First-principles data

## monoclinic Ni1 Si4 Ti1 Zr2 (Pm), Ga dopant on a Si site (Ga_Si) (10-fold site), Ga doping level: 12.5%
PBE results
density of electronic states g(E) within roughly 0.4 eV on either side of the Fermi level: 0.533 states/eV per atom

## orthorhombic ordered SnS1.5Te0.5 (Ima2), N dopant on a S site (N_S) (site 1 of 2), substitution level 1/12
PBE results
remark: doubtful
ΔE_sub: 2.24 eV

## cubic Hg3 Pb1 S4 (Pm-3m)
PET-OMat-S (machine-learned potential) results
remark: doubtful: the cell and its end members may not have kept one structure
ΔE_mix vs. Fm-3m PbS and Fm-3m HgS: 23.30 meV per atom

## monoclinic Ag3 Al1 Cu2 (P2/m)
PET-MAD-S 1.6 (machine-learned potential) results
atomic volume: 14.9 A^3/atom

## rock-salt SrO(1 1 0) slab, d_slab = 3.6 Å
LDA results
mean distance to the closest neighbouring atom: 2.273 Å
slab thickness d between the centres of the outermost atoms: 1.611 Å
minimum atomic pair distance r_min: 2.273 Å

## rhombohedral Sb(0001) slab (R-3m), d_slab = 3.7 Å
PBE results
surface energy: 0.14 J m-2

## monoclinic Pt1 S2 Se2 Zr1 (Pm)
PBE results
hole eff. mass (directional harmonic avg.): 0.702 m_e

## orthorhombic Al1 O4 Ta1 (Pbcn)
SevenNet-0 (machine-learned potential) results
atomic volume: 10.3 A^3/atom
experiment: volume 10.06 Å³/atom (diffraction)

## Hf1 S8 Sn1 Ti1 Zr1, 2D sheet
HSEsol results
calculated band gap Eg: 1.45 eV

## trigonal Pt1 S2 (P-3m1), 2D sheet, thickness 1 layer
PBE+D3(BJ) results
electron affinity χ: 4.54 eV

## rhombohedral ordered GaP0.2As0.8(11-20) slab (R3m), d_slab = 6.0 Å
WC results
electron affinity χ: 4.79 eV

## trigonal Ir1 Ru1(10-10) slab (P-3m1), d_slab = 9.4 Å
r²SCAN results
density of electronic states g(E) within roughly 0.2 eV on either side of the Fermi level: 1.251 states/eV per atom